a (100)-oriented LiNa2PSe4 surface [I-4, tetragonal] (thickness t = 3.6 Å) was studied in DFT-r2SCAN, where its ionization potential (IP) equals 5.72 eV.
Within DFT (LDA), a (100)-oriented Ni2PtRu surface [I-4m2, tetragonal] (thickness t = 7.3 Å) is found to have a calculated electronic band gap of 0.00 eV.
Within PBEsol+D3, CdHg3S2Te2 [Cm, monoclinic] is found to have a DOS near E_F (about ±0.4 eV) of 0.092 states/eV per atom.
V5Ti [P2/m, monoclinic] was studied in PET-OMAD-S (machine-learned potential), where its Hill-averaged shear modulus G_H equals 21.31 GPa, its aggregate Young's modulus Y (VRH) equals 61.04 GPa, its Poisson's ratio (Voigt–Reuss–Hill average) equals 0.432, its polycrystalline longitudinal elastic wave velocity v_l equals 5.354 km s⁻¹, its shear sound speed (polycrystalline) equals 1.852 km s⁻¹ and its θ_D from elastic constants equals 263.4 K.
Within DFT-HSE06, Pd4Ti3Sb4 [I-42m, tetragonal] is found to have a calculated electronic band gap of 0.99 eV.
AgCu2Al2In2 [Amm2] was studied in PET-OMat-S (machine-learned potential), where its volume per atom equals 17.8 Å³/atom.
CuMoTi2 [P4/mmm, tetragonal] was studied in PET-MAD-S 1.6 (machine-learned potential), where its single-crystal elastic constant C44 equals 56.70 GPa, its Poisson's ratio (Voigt–Reuss–Hill average) equals 0.315, its polycrystalline longitudinal elastic wave velocity v_l equals 5.523 km s⁻¹, its shear sound speed (polycrystalline) equals 2.871 km s⁻¹ and its θ_D from elastic constants equals 387.6 K.
Within SCAN+rVV10, HfS2Br2 [C2/m] is found to have a CBM effective mass of 1.34 m₀.
A (001) film of Ag8Zn2Ga (about 12 Å thick (on the ordered crystal's own axes), with Au for the outermost Ag) was studied in DFT-PBEsol, where its DOS near E_F (about ±0.2 eV) equals 0.352 states/eV per atom.
An ultrathin sheet of HfS2 [R-3m, rhombohedral] (1L nanosheet) was studied in rVV10, where its CBM depth below vacuum equals 5.21 eV.
Within AM05, ZnAgScY [F-43m, cubic] is found to have a DOS near E_F (about ±0.2 eV) of 0.989 states/eV per atom and a mean carrier speed at the Fermi energy of 3.145 10⁵ m/s.
WTi2Hf3 [Cmmm, orthorhombic] was studied in PET-MAD-S 1.6 (machine-learned potential), where its K_0 equals 106 GPa.
Pd_Co (site 3 of 3) in Co3Ta [I4/mmm, tetragonal] (on 1 of 24 sublattice sites) was studied in r²SCAN+rVV10, where its spin polarisation near the Fermi level equals -63.52 % and its max. atomic spin moment m_s equals 1.269 μB.
Within DFT-r2SCAN, Cd_In in GaInNb4B2 [P-6m2, hexagonal] (on 1 of 4 sublattice sites) is found to have a substitutional energy of 0.73 eV.
Al3Ga2InP6 [C2, monoclinic] was studied in DFT-PBEsol, where its polycrystalline longitudinal elastic wave velocity v_l equals 6.455 km s⁻¹, its shear sound speed (polycrystalline) equals 3.625 km s⁻¹ and its θ_D from elastic constants equals 434.9 K.
In2Pt18Ti3Hf [I4mm, tetragonal] was studied in PET-OMAD-S (machine-learned potential), where its formation energy from the elements equals -0.78 eV/atom.
Within DFT-PBEsol, La_Pt^0 (site 2 of 5) in Pt8La2P [Cm, monoclinic] (33 atoms/cell) is found to have a DOS near E_F (about ±0.4 eV) of 0.505 states/eV per atom.
Ga_In in In2Ag2S3Se [C2, monoclinic] (on 1 of 12 sublattice sites) was studied in DFT-HSE06, where its calculated maximum bandgap in the neighbourhood of the Fermi energy equals 1.416 eV and its calculated highest occupied to lowest unoccupied eigenvalue gap equals 1.416 eV.
Within DSH, ZnCN2 [I-42d] is found to have a calculated maximum bandgap in the neighbourhood of the Fermi energy of 6.154 eV and a calculated highest occupied to lowest unoccupied eigenvalue gap of 6.154 eV. Measurements on it find a band gap of 4.32 eV (indirect gap).
Within DFT-HSE06, a (10-10)-oriented MoWC surface [P-3m1, trigonal] (thickness t = 5.3 Å) is found to have a DOS near E_F (about ±0.2 eV) of 0.557 states/eV per atom.
Vac_Na^0 in Ti2NaO4 [Fd-3m, cubic] (28 atoms/cell) was studied in BEEF-vdW, where its DOS near E_F (about ±0.4 eV) equals 0.337 states/eV per atom.
Within HSEsol, the (101) surface of MgHf2Ir3 [P4/mmm] (15.0 Å film) is found to have an electron work function of 3.54 eV.
Within DFT-HSE06, Va_W^0 in WV2 [I4/mmm, tetragonal] (27 atoms/cell) is found to have a DOS near E_F (about ±0.4 eV) of 1.018 states/eV per atom.
Within optB88-vdW, O_i^0 in GaNi6Ta [P-6m2, hexagonal] (24 atoms/cell) is found to have a DOS near E_F (about ±0.4 eV) of 0.576 states/eV per atom.